Simulation summary

According to GW (G0W0@PBE), C1 O6 Si2 (C2, monoclinic) has a calculated band gap of 8.90 eV.
At the r²SCAN+rVV10 level, 2H-MoTe<sub>2</sub> (+1% uniaxial strain along [11-20]) shows a lowest optical phonon at the zone centre (negative if imaginary) of 23.25 cm⁻¹.
According to SCAN, F1 Li1 Nb4 O5 (P4/mmm, tetragonal) has a calculated band gap of 0.00 eV.
At the PBE+D3(BJ) level, ordered BiSbSe<sub>1.5</sub>Te<sub>1.5</sub> (R3m, rhombohedral) shows a lattice constant a of 4.206 Å, a lattice constant c of 58.29 Å, a density of 7.147 g/cm³, a mean distance to the nearest neighbour of 2.982 Å, a shortest distance from Sb to its first shell of neighbours of 2.980 Å and a longest distance from Sb to its first shell of neighbours of 3.017 Å.
At the DFT-LDA level, InGa2SbN4 (P-42m) shows a volume of 13.9 Å³/atom.
At the r²SCAN level, R8 Ge shows a density of states within about 0.2 eV of the Fermi level of 0.097 states/eV per atom.
At the GGA-PBE level, La5 Pb3 (P6<sub>3</sub>/mcm, hexagonal) shows a volume of 35.6 Å³/atom.
According to DFT-LDA, Cu9 Mg2 Pr1 (P6<sub>3</sub>/mmc, hexagonal) (remark: doubtful) has a density of states within about 0.4 eV of the Fermi level of 1.016 states/eV per atom and a spin polarisation near the Fermi level of 57.42 %.
According to PET-MAD-S 1.6 (machine-learned potential), Cu1 Se1 (Cmcm, orthorhombic) (+2.25% uniaxial strain along [001]) has a volume of 20.1 Å³/atom. Experimentally, unstrained Cu1 Se1 (P63/mmc) has a volume of 19.31 Å³/atom (diffraction).
According to GGA-PBE, RbLaTiO4 (I4mm) (-0.8% biaxial strain in the (100) plane) has a calculated smallest direct gap of 2.544 eV.
According to PET-OMat-S (machine-learned potential), Ni3 Pd1 (Pmm2, orthorhombic) (remark: without LO-TO splitting) has a highest zone-center phonon frequency of 268 cm-1.
According to GGA-PBEsol, MnRu3 (P4/mmm) (remark: doubtful) has a formation energy of 0.10 eV/atom.